Simulation summary

Q: What does sX-LDA give for a neutral Al-on-Ga antisite (site 2 of 3) in InGa3Al2Sb6 (C2) (36-atom cell)?
A: The computed widest gap near the Fermi level is 0.702 eV and the computed gap between filled and empty levels is 0.702 eV.

Task: estimate the DSH result for Cd6SeTe5 (P3m1).
Answer: computed widest gap near the Fermi level 1.291 eV and computed gap between filled and empty levels 1.291 eV

Task: estimate the HSE06 result for Sc4InGa2N7 (scandium indium gallium nitride) (I4mm).
Answer: computed widest gap near the Fermi level 1.383 eV and computed gap between filled and empty levels 1.383 eV

Task: estimate the HSE06 result for Sr-site Y (8-fold site) in Sr3IrO6 (strontium iridium oxide) (P2_1/c) (1-in-12 replacement) (remark: not the ground state; doubtful).
Answer: computed widest gap near the Fermi level 0.402 eV, computed gap between filled and empty levels 0.029 eV, net spin moment of the cell 0.985 μB and largest spin moment on one atom 1.701 μB

Task: estimate the r2SCAN result for Ta2O5 (Cmmm).
Answer: computed widest gap near the Fermi level 2.637 eV and computed gap between filled and empty levels 2.637 eV
Experiment gives Ta2O5 (phase not stated) a band gap of 3.9 eV.

Task: estimate the optB88-vdW result for the neutral Na vacancy in intermetallic NaBaHgBi (F-43m) (32-atom simulation cell).
Answer: computed widest gap near the Fermi level 0.594 eV and computed gap between filled and empty levels 0.000 eV

Task: estimate the HSE06 result for the neutral Se vacancy in CuAlSeTe (I2_12_12_1) (32-atom simulation cell).
Answer: computed widest gap near the Fermi level 1.937 eV and computed gap between filled and empty levels 1.937 eV

Task: estimate the HSE06 result for K2MoO3S (P-1).
Answer: computed widest gap near the Fermi level 4.167 eV and computed gap between filled and empty levels 4.167 eV

Task: estimate the LDA result for Cd-site In (site 1 of 4) in Mg3Cd4S6Se (Cm) (1-in-8 replacement).
Answer: computed widest gap near the Fermi level 1.266 eV and computed gap between filled and empty levels 0.000 eV

Task: estimate the HSE06 result for P substituting for O (site 2 of 3) in Ba2WO3F4 (Cc) (1 in 12).
Answer: computed widest gap near the Fermi level 1.593 eV, computed gap between filled and empty levels 1.593 eV, net spin moment of the cell 1 μB and largest spin moment on one atom 0.479 μB

Q: What does B3LYP give for ordered In0.5Al0.5S (Pnma)?
A: The computed widest gap near the Fermi level is 2.005 eV and the computed gap between filled and empty levels is 2.005 eV.

Q: What does PBEsol give for P-site Sb (site 2 of 2) in iridium diphosphide (P2_1/c) (dopant: Sb, 6.25%)?
A: The computed widest gap near the Fermi level is 0.584 eV and the computed gap between filled and empty levels is 0.584 eV.
Experimentally, undoped IrP2 (arsenopyrite, P21/c) has an optical gap of 1.1 eV (single crystal, 295 K, contains 0.24 wt% Sn and 0.006 wt% Cu, optical absorption).

Q: What does HSE06 give for a neutral Pb vacancy (next to 5 Se and 1 Te) in Pb5CdSe3Te3 (P1) (24-atom cell)?
A: The computed widest gap near the Fermi level is 1.183 eV and the computed gap between filled and empty levels is 0.000 eV.

Q: What does B3LYP give for O-site P (site 2 of 4) in Ga2GeO5 (Pnnm) (1-in-20 replacement)?
A: The computed widest gap near the Fermi level is 2.368 eV, the computed gap between filled and empty levels is 2.368 eV, the net spin moment of the cell is 1 μB and the largest spin moment on one atom is 0.428 μB.

Task: estimate the LDA result for Bi substituting for Zr in BaZrO3 (Imma) (1 in 8).
Answer: computed widest gap near the Fermi level 1.352 eV and computed gap between filled and empty levels 0.000 eV
In experiments on undoped BaZrO3 (cubic perovskite, Pm-3m), the band gap is 5.3 eV.

Q: What does HSE06 give for ScPb2BiO6 (scandium lead bismuth oxide) (P2_1/c)?
A: The computed widest gap near the Fermi level is 2.314 eV and the computed gap between filled and empty levels is 2.314 eV.

Q: What does HISS give for LiSb3O8 (P2_1/c)?
A: The computed widest gap near the Fermi level is 4.075 eV and the computed gap between filled and empty levels is 4.075 eV.

Q: What does HSE06 give for O-site F (site 2 of 3) in CsTaP2O8 (C2/m) (1-in-24 replacement) (remark: doubtful: a hybrid seldom loses a moment, so this one has probably kept a false state from its start)?
A: The computed widest gap near the Fermi level is 5.000 eV, the computed gap between filled and empty levels is 0.000 eV, the net spin moment of the cell is 0.000 μB and the largest spin moment on one atom is 0.000 μB.

Q: What does HSE12s give for Cd-site vanadium in cadmium carbodiimide (R-3m) (dopant: V, 12.5%)?
A: The computed widest gap near the Fermi level is 2.794 eV, the computed gap between filled and empty levels is 2.794 eV, the net spin moment of the cell is 3 μB and the largest spin moment on one atom is 2.682 μB.

Q: What does HSE06 give for B1 barium monoxide?
A: The computed widest gap near the Fermi level is 3.314 eV and the computed gap between filled and empty levels is 3.314 eV.
Experiment gives it a band gap of 3.95 eV.

Task: estimate the HSE06 result for TlPO4 (Cmcm).
Answer: computed widest gap near the Fermi level 2.557 eV and computed gap between filled and empty levels 2.557 eV

Task: estimate the PBE0 result for MgPd3O6 (magnesium palladium oxide) (Cmmm).
Answer: computed widest gap near the Fermi level 2.013 eV and computed gap between filled and empty levels 2.013 eV

Task: estimate the DSH result for a neutral Te antisite on the Cd site (site 1 of 4) in Cd2ZnS2Te (P3m1) (36-atom simulation cell).
Answer: computed widest gap near the Fermi level 1.883 eV and computed gap between filled and empty levels 1.883 eV

Q: What does HSE06@PBE give for C substituting for N (site 4 of 4) in InAl3N4 (Pm) (6.25% C)?
A: The computed widest gap near the Fermi level is 1.372 eV, the computed gap between filled and empty levels is 1.300 eV, the net spin moment of the cell is 1 μB and the largest spin moment on one atom is 0.176 μB.